When Mo2SSeTe2 (space group R3m) (-2.4% biaxial strain in the (0001) plane) is calculated with DFT (LDA), the strain-induced change in total energy is 16.60 meV per atom and the half-trace of the in-plane stress tensor (compression negative) is -5.434 GPa.

We ran SCAN on tetragonal Ti2GaSb3 (space group P-4m2) and found that its mean density of states in a window of roughly ±0.2 eV centred on E_F is 0.451 states/eV per atom.

We ran DFT-HSE06 on ZrGaAl2 (space group Fmmm) and found that its mean density of states in a window of roughly ±0.4 eV centred on E_F is 0.259 states/eV per atom and its Γ-point frequency of the computational cell's topmost phonon branch is 330.5 cm-1.

When tetragonal HfTiMoCo (space group P4mm) (lattice fixed to that of HfTiMoPt) is calculated with DFT-PBEsol (remark: without LO-TO splitting), the highest phonon wavenumber at q = 0 (without LO–TO splitting) is 250 cm-1.

When wurtzite beryllium sulfide (space group P63mc) (under biaxial strain of -1.5% in the (11-20) plane) is calculated with DFT-r2SCAN, the lowest optical-branch frequency at the BZ center (negative for an imaginary mode) is 163.2 cm-1.

We ran mTASK on AgTl2AlF6 (space group Fm-3m) and found that its computed E_g (direct) is 4.976 eV.

We ran DFT-PBEsol on monoclinic Sr2Sn4Sb3As (space group Cm) and found that its volume is 30.4 Å³ per atom.

When monoclinic Be2Br3I (space group Cm) is calculated with rVV10, the effective mass of electrons is 0.38 mₑ.

We ran DFT-r2SCAN on hexagonal Hf4AlC2As (space group P-6m2) (lattice fixed to that of Hf4SnC2As) and found that its phonon-limited in-plane resistivity ρ_ab at 300 K is 22.67 μΩ-cm, its 300 K lattice-scattering resistivity along c is 113.3 μΩ-cm, its electron-phonon coupling parameter is 0.492 and its electron mean free path λ (300 K) is 5.151 nm.

We ran HISS+SOC on Zr4CN3 (space group Pm) (on the lattice of Nb4CN3) and found that its computed electronic band gap is 0.00 eV.

We ran SevenNet-0 (machine-learned potential) on Mn3Ge (space group P63/mmc) and found that its lowest optical-branch frequency at the BZ center (negative for an imaginary mode) is 64.52 cm-1.

We ran DFT-r2SCAN on monoclinic Ba2Pd2Si3Ge3 (space group C2) and found that its compression modulus is 80 GPa.

When Cd2MgBeS2Se2 (space group Pm) is calculated with DFT-PBEsol, the polycrystalline longitudinal elastic wave velocity v_l is 4.458 km s⁻¹, the transverse sound velocity v_t of the polycrystalline aggregate is 2.177 km s⁻¹ and the Debye temperature from elastic wave velocities is 256.8 K.

When monoclinic Ba2Y2O5 (space group C2/m) is calculated with ωB97X, the computed electronic band gap is 9.25 eV.

We ran DFT-PBEsol on tetragonal Zr2FeIn (space group P4/mmm) and found that its a is 3.143 Å, its c-axis lattice parameter is 7.520 Å, its mass density is 7.893 g/cm³ and its average nearest-neighbor distance is 2.816 Å.

We ran WC on Pb2Zn2S3Se (space group P3m1) and found that its computed E_g (direct) is 1.369 eV.

We ran DFT-r2SCAN on tetragonal RuCo2Al3 (space group P4/mmm) and found that its a is 2.889 Å, its c-axis lattice parameter is 8.620 Å, its mass density is 6.920 g/cm³ and its average nearest-neighbor distance is 2.487 Å.

We ran PET-OMat-S+D3(BJ) (machine-learned potential) on PbSi4C5 (space group R3m) and found that its lowest optical-branch frequency at the BZ center (negative for an imaginary mode) is 71.19 cm-1, its average lattice thermal conductivity at 300 K is 100.2 W/(m·K), its κ_lat ⊥ c at 300 K is 138.4 W/(m·K), its lattice contribution to the c-axis thermal conductivity at 300 K is 23.82 W/(m·K) and its directionally averaged lattice thermal conductivity at 300 K without isotope scattering is 107.9 W/(m·K).

We ran DFT-PBEsol on Ba2SiGe (space group Amm2) and found that its enthalpy of formation is -0.57 eV per atom.

We ran SevenNet-0 (machine-learned potential) on tetragonal HfPd6Zn (space group P4/mmm) (under biaxial strain of +0.75% in the (001) plane) (remark: without LO-TO splitting) and found that its highest phonon wavenumber at q = 0 (without LO–TO splitting) is 171 cm-1.

We ran DFT-r2SCAN on tetragonal SrMg2Sb2 (space group I4/mmm) and found that its strong-absorption onset (α = 10 μm⁻¹) is 2.002 eV, its reflectivity at 589 nm is 43.27 %, its RI at 589 nm is 4.694, its k (589 nm) is 0.822, its RI at 193 nm is 0.785 and its k (193 nm) is 2.125.

When orthorhombic Fr2Se2S (space group Cmc21) is calculated with DFT-r2SCAN, the enthalpy of formation is -0.92 eV per atom.

When ScPd4Au (space group F-43m) is calculated with PBEsol+SOC, the mean density of states in a window of roughly ±0.2 eV centred on E_F is 0.642 states/eV per atom.

We ran DFT-r2SCAN on Fe2CoGe (space group P4/mmm) (+0.5% biaxial strain in the (100) plane) and found that its lowest optical-branch frequency at the BZ center (negative for an imaginary mode) is 159.8 cm-1.

We ran r²SCAN+SOC on NaCl-type cadmium sulfide and found that its volume is 20.3 Å³ per atom. When CdS (F-43m) is measured, the volume is 24.81 Å³/atom (diffraction).

We ran DFT-r2SCAN on TeO2 (space group P212121) and found that its Debye temperature from elastic wave velocities is 298.8 K. In experiments on TeO2 (P43212), the Debye temperature is 231.9 K (single crystal, 303 K, from elastic constants, resonant ultrasound elastic constants).

When tetragonal Hf2GaSb3 (space group P-4m2) is calculated with HISS (remark: without LO-TO splitting), the highest phonon wavenumber at q = 0 (without LO–TO splitting) is 201 cm-1.

We ran DFT-PBEsol on monoclinic Rb4RhO4 (space group C2/m) (remark: doubtful) and found that its effective mass of electrons is 3.82 mₑ.

When orthorhombic InGa6P7 (space group Imm2) is calculated with B1WC, the computed E_g (direct) is 2.247 eV.

We ran DFT-HSE06 on monoclinic yttrium niobate (space group P2/c) (+1.2% axial strain in the [100] direction) and found that its computed electronic band gap is 5.04 eV. When unstrained YNbO4 (monoclinic fergusonite, C2/c) is measured, the band gap is 4.55 eV (powder, UV-vis diffuse reflectance).

When monoclinic BaSrMgB2S6 (space group Cm) (under biaxial strain of +1% in the (100) plane) is calculated with r²SCANh, the computed E_g (direct) is 2.744 eV.

We ran DFT-r2SCAN on monoclinic KRbTl2O2 (space group Cm) (under biaxial strain of -2.4% in the (010) plane) and found that its total (electronic + ionic) dielectric constant is 9.5.